First-principles data

Compound	Symmetry	System	observed	Theory	Remark	Result
orthorhombic dialuminum triselenide (Al₂Se₃)	#33	uniaxially strained by -1.6% along [100]	unstrained Al2Se3 (Cc): volume = 24.63 Å³/atom (diffraction)	PET-OMAD-S+D3(BJ) (machine-learned potential)	-	mean atomic volume 21 Å³/atom
orthorhombic tantalum disulphide (TaS₂)	#42	-	TaS2 (trigonal): density = 7.1 g/cm³ (powder, pyknometric)	r²SCAN+D3(BJ)	-	cell parameter a 3.327 Å; cell parameter along the b axis 12.37 Å; lattice parameter c 5.735 Å; mass density 6.899 g/cm^3; average nearest-neighbour interatomic distance 2.463 Å
Ir7Sn	Fm-3m	on the lattice of Pt7Sn	-	PBEsol	-	bulk modulus K 247 GPa
rhombohedral MoPtW₂	#166	-	-	EAM (force field)	-	G_H 32.87 GPa; E_VRH 91.82 GPa; elastic constant C11 217.3 GPa; elastic constant C12 116.0 GPa; elastic constant C13 103.7 GPa; elastic constant C33 250.1 GPa
tetragonal Pt₅W	#123	-	-	MACE-MPA-0 (machine-learned potential)	-	mean atomic volume 16 Å³/atom
monoclinic S₅TeW₂Zr	#8	-	-	r²SCAN+rVV10	doubtful	directionally averaged hole effective mass (harmonic mean) 2.040 m0
CuNi	Pmma	-	-	RPA@r²SCAN	doubtful: it includes the strain energy of another functional's geometry	E_f 0.1 eV atom⁻¹
monoclinic lanthanum pyrosilicate (La₂Si₂O₇)	#12	under 10 GPa pressure	-	TASK	-	median of the optical transition energies 12.98 eV
monoclinic Ag₃KO₆Rb₂	#12	-	-	BLYP+D3	doubtful: it includes the strain energy of another functional's geometry	E_f -0.9 eV atom⁻¹
tetragonal As₂Cu₂Sn	#122	-	-	r²SCAN	-	mean atomic volume 21 Å³/atom
triclinic C₆H₁₀N₄O	#2	under 1 GPa pressure	-	rVV10	doubtful: the cell isn't fully relaxed	effective mass of electrons 2.70 m0
triclinic C₁₄H₁₄N₄O₆	#2	uniaxial strain ∥ [100]: +3%, transverse dimensions constant	-	rVV10	-	elastic strain energy 0.525 meV atom⁻¹; σ (uniaxial, tension positive) 0.605 GPa
orthorhombic ordered TiCl₁.₅Br₁.₅	#38	(010) biaxial strain, ε = +3%	-	r²SCAN+D3(BJ)	-	absorption edge at α = 10 μm⁻¹ 1.294 eV; reflectivity at 589 nm 12.31 %; index of refraction n for 589 nm light 2.028; index of refraction n for 193 nm light 1.522; absorption index k at 193 nm 1.018
monoclinic C₈H₂₀AsLiO₄	#15	under 12 GPa pressure	-	HSE06+D3(BJ)	-	largest single-site spin moment (m_max) 0.771 Bohr magnetons
Ge4H8N2S2	C2/c	-	-	LDA	-	directionally averaged hole effective mass (harmonic mean) 2.294 m0
SnMoS4	P2/m	-	-	rVV10	-	density of electronic states g(E) within roughly 0.2 eV on either side of the Fermi level 0.388 states/eV per atom; G_H 25.58 GPa; E_VRH 63.81 GPa; ν_H 0.247
tetragonal caesium lead bromide (CsPbBr₃)	#127	-	-	PBEsol+D3	-	calculated band gap 1.6 eV
monoclinic MnO₃Sr₂	#15	(001)-plane biaxial strain: +2%, cell clamped out of plane	-	r²SCAN	not the ground state	largest single-site spin moment (m_max) 4.301 Bohr magnetons; elastic strain energy 6.897 meV atom⁻¹; direction-averaged in-plane stress σ_ip (positive for tension) 3.617 GPa
tetragonal AgIn₄Ni₃	#123	P4/mmm chemical order, 50% hetero-pairs	-	PBEsol	-	density of electronic states g(E) within roughly 0.4 eV on either side of the Fermi level 0.409 states/eV per atom; total energy with respect to the Im3̄m-ordered phase -21.23 meV atom⁻¹
monoclinic GeHfN₂O	#9	(001) biaxial strain, ε = -1.5%	-	evGW0@PBEsol	-	calculated lowest direct bandgap 5.053 eV
orthorhombic PbSn₂Te₄Zn	#25	under 1.5 GPa pressure	-	WC	doubtful	index of refraction n for 589 nm light 4.100
triclinic Cl₇FeW	#1	-	-	LDA	-	largest single-site spin moment (m_max) 3.337 Bohr magnetons
tetragonal LaMg₂Si₂	#123	-	-	vdW-DF2	-	density of electronic states g(E) within roughly 0.2 eV on either side of the Fermi level 0.362 states/eV per atom
trigonal Cd₅Hg₃S₇Se	#156	at the lattice parameters of Hg₃Zn₅S₇Se	-	GLLB-SC	-	effective mass of electrons 0.12 m0
La12NiAuIn4	P-62m	-	-	r²SCAN	-	density of electronic states g(E) within roughly 0.4 eV on either side of the Fermi level 1.115 states/eV per atom
C12H4P2Se2	P-1	-	-	HSE06+D3	-	calculated lowest direct bandgap 1.533 eV
tetragonal AuTe₂Tl	#122	-	-	PET-MAD-S 1.6 (machine-learned potential)	-	E_f -0.1 eV atom⁻¹
tetragonal copper monoxide (CuO)	#131	(110)-plane biaxial strain: +2.25%, cell clamped out of plane	-	r²SCAN-L	-	density of electronic states g(E) within roughly 0.2 eV on either side of the Fermi level 0.570 states/eV per atom; mean Fermi velocity ⟨v_F⟩ 2.885 10⁵ m/s; elastic strain energy 12.27 meV atom⁻¹; direction-averaged in-plane stress σ_ip (positive for tension) 8.149 GPa
Zr6PdBi2	P-62m	-	-	rev-vdW-DF2	doubtful: it includes the strain energy of another functional's geometry	E_f -0.4 eV atom⁻¹
monoclinic AlCdCuTe₃	#8	-	-	r²SCAN50	-	calculated lowest direct bandgap 3.892 eV
3R-tungsten(IV) sulfide	-	-	volume = 17.74 Å³/atom (diffraction)	rev-vdW-DF2	-	mean atomic volume 18 Å³/atom
NdPd2Sn2	I4/mmm	-1% uniaxial strain along [100]	-	PBEsol	-	mean atomic volume 22 Å³/atom